[PBEsol] Cs2LiAgCl4 (P4mm): hole effective mass m_h* harmonically averaged over directions = 1.606 m_0, G_VRH = 6.79 GPa, Young's modulus (Voigt–Reuss–Hill average) = 18.34 GPa, maximum zone-centre vibrational frequency of the computational cell = 378.9 1/cm, VRH Poisson's ratio = 0.349
[LAK] SiGe3N4O2 (P1), Se_N (site 2 of 4), 1 in 12 (remark: doubtful: it includes the strain energy of another functional's geometry): substitutional energy = 4.45 eV
[TPSS] ordered PtSi0.25Ge0.75 (Pm) (remark: doubtful: it includes the strain energy of another functional's geometry): formation energy from the elements = -0.50 eV per atom
[LDA] InGaAlN3 (P21), (001) surface plane, 9.8 Å film: calculated smallest valence-to-conduction band gap at the same k-point = 1.692 eV
[PBEsol] GaAl4P3As2 (Cm), neutral P_As (next to 1 Al and 3 Ga), 30-atom cell: average outward relaxation of the first-neighbor shell around the defect = -0.065 Å, maximum host-atom displacement = 0.069 Å
[PET-MAD-S 1.6 (machine-learned potential)] IrPdGe (P4/nmm): formation energy from the elements = -0.28 eV per atom
[PBEsol] PbSnS2 (R-3m), neutral Sn_Pb, 28-atom cell, from the pure elements (remark: doubtful: it includes the strain energy of another functional's geometry): defect formation enthalpy ΔH_f = 0.26 eV
[PBE] Au: incompressibility = 140 GPa [lab value: bulk modulus = 173.2 GPa (300 K)]
[PBE] EuGe2-type CaSi2: average volume per atom = 21.6 Å^3/atom [lab value: volume = 22.25 Å³/atom (diffraction)]
[rev-vdW-DF2] Y2ZnS4 (Fd-3m): average volume per atom = 23.4 Å^3/atom
[PBEsol] CdInGaSe4 (P222): D_calc = 5.414 g cm⁻³, nearest-neighbor distance averaged over all atoms = 2.486 Å, cell parameter a = 5.474 Å, unit-cell parameter b = 5.782 Å, unit cell dimension c = 5.938 Å, mean bond length at the In site for 4-fold coordination = 2.608 Å
[PBE] CuBi2 (I4/mcm), (101) surface plane, 8.8 Å film (remark: doubtful: it includes the strain energy of another functional's geometry): surface energy σ = 0.27 J m-2
[LDA] Ni3Sn (Pmmn), (100) surface plane, 8.4 Å film: work function Φ = 4.98 eV
[PBE] In6Ga2P6AsSb (Cm): formation energy from the elements = -0.23 eV per atom
[PBE] rock-salt HfC, (001) surface plane, 11.6 Å film: work function Φ = 4.12 eV [lab value: HfC (Fm-3m): work function = 4 eV]
[PBE] PtRu2GaAl2 (Cmmm): formation energy from the elements = -0.72 eV per atom